1. ZnCr2O4 [Fd-3m], on the r2SCAN+U structure: G0W0@HSE06 computed least direct gap 5.24 eV
2. orthorhombic LuFeO3 [Pnma]: HSEsol computed least direct gap 3.58 eV [observed: optical gap = 2.06 eV (orthorhombic perovskite, powder, direct-transition Tauc fit, UV-vis absorbance)]
3. rock-salt RbCl [Fm-3m]: revPBE computed least direct gap 4.91 eV [observed: band gap = 8.2 eV (rocksalt, 80 K, direct, Γ15(3/2)-Γ1 interband threshold, optical absorption)]
4. antifluorite magnesium plumbide, r2SCAN-optimized structure: B3LYP computed least direct gap 1.05 eV
5. 1T-germanium diiodide: r²SCAN+D3 computed least direct gap 2.27 eV [observed: band gap = 2.59 eV (optical measurement)]
6. SrIn$_2$As$_2$ [P6$_3$/mmc, #194]: r²SCAN0 computed least direct gap 1.07 eV
7. MnWO4 [P2/c]: r²SCAN computed least direct gap 1.94 eV
8. La$_4$Cu$_6$MnS$_{10}$ [P-1, #2]: B3LYP computed least direct gap 2.95 eV
9. Cs$_2$ZnGe$_3$Se$_8$ [P2$_1$2$_1$2$_1$, #19]: GGA-PBE computed least direct gap 1.40 eV [observed: band gap = 2.31 eV (orthorhombic)]
10. Cs$_5$P$_5$Se$_{12}$ [P-4, #81]: revPBE computed least direct gap 1.73 eV [observed: optical gap = 2.17 eV (approximate, absorption edge)]
11. Na2In2GeS6 [Cc], on the r2SCAN+rVV10 structure: QSGW with the vertex computed least direct gap 4.31 eV [observed: band gap = 3.17 eV (powder, 298 K, UV-vis diffuse reflectance)]
12. Bi2Hg3S2Cl8 [C2/m]: HSE06 computed least direct gap 3.92 eV [observed: band gap = 3.26 eV (optical measurement)]
13. potassium lead chloride [P2$_1$/c, #14], lattice parameters and atomic positions from r2SCAN+rVV10: CAM-B3LYP (remark: it relaxed far from the starting structure) computed least direct gap 7.53 eV [observed: band gap = 4.79 eV (monoclinic)]
14. Ba$_3$Gd$_2$P$_4$S$_{16}$ [Pbcn, #60], r2SCAN-optimized structure: r²SCAN0 computed least direct gap 4.37 eV
15. holmium manganite [P6$_3$cm, #185]: revPBE+D3 (remark: 4f levels left out) computed least direct gap 0.62 eV [observed: optical gap = 1.35 eV (powder, absorption edge)]
16. indium(I) bromide [Cmcm, #63]: HSEsol computed least direct gap 1.58 eV [observed: smallest direct gap = 2.33 eV (2 K, polarised reflection)]
17. Na2In2GeSe6 [Cc], on the r2SCAN+rVV10 structure: GLLB-SC computed least direct gap 2.69 eV [observed: band gap = 2.47 eV (monoclinic)]
18. InSb$_2$Se$_4$Br [C2/m, #12], lattice parameters and atomic positions from r2SCAN+rVV10: evGW0 computed least direct gap 1.86 eV [observed: band gap = 1.35 eV (UV-vis diffuse reflectance)]
19. mullite-type Bi$_2$Fe$_4$O$_9$: B3LYP computed least direct gap 3.51 eV [observed: Bi2Fe4O9 (Pbam): smallest direct gap = 2.8 eV (film, optical)]
20. MnSO4 [Cmcm]: revPBE computed least direct gap 2.72 eV
21. Zn$_3$P$_2$S$_8$ [P-4n2, #118], r2SCAN-optimized structure: HSE06 with spin-orbit coupling computed least direct gap 3.46 eV [observed: band gap = 3.12 eV (optical)]
22. NaCrSi$_2$O$_6$ [C2/c, #15]: r²SCAN+U computed least direct gap 3.38 eV
23. tetragonal bismuth oxychloride: r²SCAN+D4 computed least direct gap 3.46 eV [observed: smallest direct gap = 3.5 eV (298 K, optical absorption)]
24. NiSO$_4$·H$_2$O [C2/c, #15]: RPBE computed least direct gap 1.61 eV
25. orthorhombic perovskite lanthanum gallate: GGA-PBE computed least direct gap 3.42 eV [observed: band gap = 4.4 eV (orthorhombic perovskite)]
26. forsterite (magnesium orthosilicate) [Pnma, #62]: revTPSS computed least direct gap 4.84 eV [observed: band gap = 8.8 eV (forsterite)]
27. alpha-AgGaO2 [R-3m]: optB86b-vdW computed least direct gap 1.78 eV [observed: AgGaO2 (Pna21): band gap = 2.19 eV (powder)]
28. KSbSe2 [P-1], on the r2SCAN+rVV10 structure: G0W0@r²SCAN computed least direct gap 2.51 eV
29. Tl3PS4 [Pnma], on the r2SCAN+rVV10 structure: mTASK computed least direct gap 3.33 eV [observed: band gap = 2.2 eV (from P K emission and absorption edges, error 0.3 eV, X-ray emission and absorption)]
30. yttrium manganite [P6$_3$cm, #185]: r²SCANh computed least direct gap 2.08 eV [observed: optical gap = 1.35 eV (powder, absorption edge)]
31. scheelite-type sodium periodate: HSE06+D3 computed least direct gap 4.08 eV
32. chalcopyrite CdSiAs2 [I-42d]: LDA computed least direct gap 0.65 eV [observed: band gap = 1.55 eV]